Simulation summary

We ran r2SCAN+rVV10 on AgLiCs₂Cl₆ (space group I4/mmm) and found that its D_calc is 3.64 g/cc, its signed distance to the hull of all other phases (positive above) is 37 meV atom⁻¹ and its crystal binding energy relative to isolated atoms is 3.02 eV per atom. When W₃Se₂S₄ (space group Cmcm) is calculated with r2SCAN+rVV10, the heat of formation is -0.82 eV per atom. When HfCoBi₂O₆ (space group R3) is calculated with r2SCAN+U, the maximum local magnetic moment is 2.61 μB, the spontaneous magnetization is 0.00 T and the lowest energy among non-FM spin configurations, referenced to FM is -1 meV per magnetic atom. We ran hybrid DFT (HSE06) on Al₂CuLiSe₄ (space group I4̄) and found that its calculated energy band gap is 3.05 eV. We ran hybrid DFT (HSE06) on NaFeTe₂O₆ (space group P2₁/c) and found that its calculated direct band gap is 2.97 eV. When Pa₃O₅Cl₅ (space group Amm2) is calculated with r2SCAN+rVV10, the D_calc is 5.52 g/cc and the crystal binding energy relative to isolated atoms is 6.20 eV per atom. When CrCuTlF₆ (space group C2/c) is calculated with r2SCAN+rVV10, the maximum local magnetic moment is 2.35 μB, the spontaneous magnetization is 0.00 T and the lowest energy among non-FM spin configurations, referenced to FM is -15 meV per magnetic atom. We ran DFT-PBE on Hf₃Ge₂O₁₀ (space group P1) (no spin) and found that its heat of formation is -2.61 eV per atom. We ran DFT (r2SCAN) on BiNi₃Y₃Sb₂ (space group Imm2) and found that its D_calc is 7.67 g/cc, its signed distance to the hull of all other phases (positive above) is 1 meV atom⁻¹ and its crystal binding energy relative to isolated atoms is 4.66 eV per atom. When ZnK₂Si (space group Cmcm) is calculated with DFT (r2SCAN), the D_calc is 2.34 g/cc, the signed distance to the hull of all other phases (positive above) is 0 meV atom⁻¹ and the crystal binding energy relative to isolated atoms is 2.06 eV per atom. When CaLaF5 (space group I41md) is calculated with DFT (r2SCAN), the heat of formation is -4.32 eV per atom. We ran r2SCAN+U on CoHg₄I₁₀ (space group I4̄) (remark: the magnetic order is undecided) and found that its magnetic moment is 0.20 μB per atom. When KClO3 (space group R3m) is calculated with DFT-PBE, the D_calc is 2.22 g/cc, the signed distance to the hull of all other phases (positive above) is 78 meV atom⁻¹ and the crystal binding energy relative to isolated atoms is 3.06 eV per atom. In experiments on KClO3 (P21/m), the density is 2320 kg/m³ (298 K). When TcK₂H₉ (space group R32) is calculated with DFT (r2SCAN), the heat of formation is -0.26 eV per atom. We ran hybrid DFT (HSE06) on CsGeI3 (space group R3m) and found that its mean atomic volume is 42.2 Å3/atom. As measured, it has a volume of 42.79 Å³/atom (293 K, diffraction). When Pt₃Ba₃F₁₆ (space group P1̄) is calculated with G₀W₀@HSE06, the smallest direct quasiparticle gap from G0W0 on top of HSE06 is 5.71 eV and the Eg^dir − Eg (HSE06+G0W0) is 0.00 eV.